compound	symmetry	system	functional	remark	result	lab value
rhombohedral ordered Sn$_{0.2}$Ge$_{0.8}$	R3m	-	HSE06	doubtful: the step to a band edge, which was taken from another method's bands, may not hold here	computed band gap 0.00 eV	-
tetragonal C1 Hf3 N3 V1	I4mm	+1% biaxial strain in the (001) plane	PET-OMat-S (machine-learned potential)	-	E$_{strained}$ − E$_{unstrained}$ 3.820 meV atom⁻¹; mean in-plane stress (negative in compression) 5.264 GPa	-
monoclinic CuInW$_{2}$O$_{8}$ (copper indium tungsten oxide)	P2	-	WC	doubtful: it includes the strain energy of another functional's geometry	heat of formation -1.83 eV atom⁻¹	-
boron nitride	-	atomically thin sheet	HSE06	-	E$_{vac}$ − E$_{VBM}$ 6.58 eV	-
MgCdZnS3	P3m1	-1.2% biaxial strain in the (0001) plane	r2SCAN+D3(BJ)	-	computed lowest direct bandgap 2.098 eV	-
cubic perovskite calcium tin oxide	Pm-3m	-	PBE	-	mean atomic volume 13.4 Å³ per atom	volume 12.28 Å³/atom (diffraction)
trigonal CaAgGaSb$_{2}$ (calcium silver gallium antimonide)	P3m1	+1% biaxial strain in the (10-10) plane, other dimensions held	PBEsol	-	computed band gap 0.00 eV	-
tetragonal Pb1 Se2 Sn3 Te2	I4/mmm	-1.5% biaxial strain in the (001) plane	LDA	-	E$_{strained}$ − E$_{unstrained}$ 7.078 meV atom⁻¹; mean in-plane stress (negative in compression) -2.602 GPa	-
CdPbO$_{2}$ (cadmium lead oxide)	-	atomically thin sheet	rev-vdW-DF2	doubtful	E$_{vac}$ − E$_{VBM}$ 4.14 eV	-
cubic silver sulphide	Pn-3m	-	PBEsol	without LO-TO splitting	highest optical phonon frequency at Γ 380 cm⁻¹	-
orthorhombic OsMnO$_{4}$ (osmium manganese oxide)	Cmmm	-	RPBE	doubtful: it relaxed to a cell whose proportions differ from the given one's by over 8%	computed band gap 0.00 eV	-
trigonal GaAl$_{2}$Sb$_{3}$ (gallium aluminum antimonide)	P3m1	-	HSE06@PBE	-	computed band gap 1.16 eV	-
ZrVRuSi2	I-4m2	-	SevenNet-0 (machine-learned potential)	-	Hill-averaged shear modulus G$_{H}$ 28.70 GPa; Young's modulus (Voigt–Reuss–Hill average) 81.76 GPa; elastic modulus C$_{11}$ 183.4 GPa; elastic modulus C$_{12}$ 175.9 GPa; elastic modulus C$_{13}$ 162.1 GPa; elastic modulus C$_{33}$ 270.4 GPa	-
tetragonal Ca$_{4}$Bi$_{2}$O (calcium bismuth oxide)	I4/mmm	-	r2SCAN	-	Hill-averaged shear modulus G$_{H}$ 33.87 GPa; Young's modulus (Voigt–Reuss–Hill average) 82.78 GPa; elastic modulus C$_{11}$ 102.6 GPa; elastic modulus C$_{12}$ 24.34 GPa; elastic modulus C$_{13}$ 26.67 GPa	-
monoclinic ordered Sn$_{0.25}$Si$_{0.25}$Ge$_{0.5}$	Pm	+2% uniaxial strain along [001], other dimensions held	PBEsol	-	E$_{strained}$ − E$_{unstrained}$ 3.667 meV atom⁻¹; σ (uniaxial, tension positive) 2.453 GPa	-
trigonal Fe-Co-Pd compound Fe$_{3}$Co$_{2}$Pd	P-3m1	-	r2SCAN	-	near-Fermi-level density of states (DOS, window half-width ≈ 0.2 eV) 0.956 states/eV per atom; spin polarization around the Fermi energy -71.87 %; maximum spin magnetic moment on a single atom 3.075 Bohr magnetons	-
hexagonal Co-Ni-Cu compound Co$_{2}$NiCu	P-6m2	-	PBE	-	lattice constant a 2.497 angstrom; lattice constant c 8.274 angstrom; crystal density 8.926 g/cm^3; average distance from each atom to its closest neighbor 2.477 angstrom	-
Na5Cl4Br	R-3m	+1.2% biaxial strain in the (0001) plane	PET-MAD-S 1.6+D3(BJ) (machine-learned potential)	-	E$_{strained}$ − E$_{unstrained}$ 0.875 meV atom⁻¹; mean in-plane stress (negative in compression) 0.518 GPa	-
trigonal K$_{3}$NaCr$_{2}$O$_{8}$ (potassium sodium chromium oxide)	P-3m1	-1% biaxial strain in the (10-10) plane	CHGNet 0.3.0 (machine-learned potential)	-	E$_{strained}$ − E$_{unstrained}$ 0.405 meV atom⁻¹; mean in-plane stress (negative in compression) -0.376 GPa	-
monoclinic Ge6 S1 Se3 Te2	C2/m	-	r2SCAN	-	mean atomic volume 23.4 Å³ per atom	-
orthorhombic Pb$_{2}$ZrSnO$_{6}$ (lead zirconium tin oxide)	Pmm2	-	PBEsol	-	average electron effective mass 0.35 mₑ	-
trigonal tin(IV) nitride	P31c	-	r2SCAN	-	Hill-averaged shear modulus G$_{H}$ 48.35 GPa; Young's modulus (Voigt–Reuss–Hill average) 128.6 GPa; elastic modulus C$_{11}$ 193.5 GPa; elastic modulus C$_{12}$ 96.24 GPa; elastic modulus C$_{13}$ 89.15 GPa	Sn3N4 (γ, spinel, Fd-3m): shear modulus 64 GPa (nanoindentation)
cubic stannic oxide	Fd-3m	-	PBEsol	-	mean atomic volume 28.8 Å³ per atom	SnO2 (P42/mnm): volume 11.91 Å³/atom (diffraction)
orthorhombic C1 N1 Nb2	Pmm2	-2% biaxial strain in the (100) plane	PBE	-	near-Fermi-level density of states (DOS, window half-width ≈ 0.2 eV) 0.519 states/eV per atom; mean magnitude of the group velocity on the Fermi surface 3.776 10⁵ m/s; E$_{strained}$ − E$_{unstrained}$ 19.31 meV atom⁻¹; mean in-plane stress (negative in compression) -14.34 GPa	-
hexagonal TaNbTiN$_{3}$ (tantalum niobium titanium nitride)	P-6m2	+1% uniaxial strain along [11-20]	PBE	-	mean atomic volume 10.4 Å³ per atom	-
rhombohedral ordered InP$_{0.5}$As$_{0.5}$	R3m	-	PBEsol	without LO-TO splitting	highest optical phonon frequency at Γ 319 cm⁻¹	-
monoclinic ordered Cd$_{0.25}$Zn$_{0.75}$F$_{2}$	C2/m	-	PET-MAD-S 1.6 (machine-learned potential)	without LO-TO splitting	highest optical phonon frequency at Γ 510 cm⁻¹	-
CdCoO2	P-4m2	-	PBE	not the ground state	elastic modulus C$_{12}$ 107.2 GPa; elastic modulus C$_{13}$ 113.0 GPa; elastic modulus C$_{33}$ 107.5 GPa; elastic modulus C$_{44}$ 19.34 GPa; maximum spin magnetic moment on a single atom 2.590 Bohr magnetons; Poisson's ratio from the Hill-averaged bulk and shear moduli 0.439	-
orthorhombic In$_{2}$GaN$_{3}$ (indium gallium nitride)	Cmc2$_{1}$	on the lattice of In2AlN3	PBEsol	-	average distance from each atom to its closest neighbor 1.999 angstrom; average of the 4 shortest interatomic distances from the Ga site 1.933 angstrom	-
Ca3SnI8	P3m1	-	rev-vdW-DF2	-	average electron effective mass 0.41 mₑ	-
monoclinic HfTi$_{2}$O$_{6}$ (hafnium titanium oxide)	C2	-	PBE	-	computed lowest direct bandgap 3.846 eV	-
orthorhombic ordered MnS$_{0.5}$Se$_{0.5}$	C222	+2.25% shear strain between [001] and [100]	PBE	doubtful: differences from other cells or methods may come from unequal k-meshes, smearings or other settings	maximum spin magnetic moment on a single atom 3.895 Bohr magnetons	-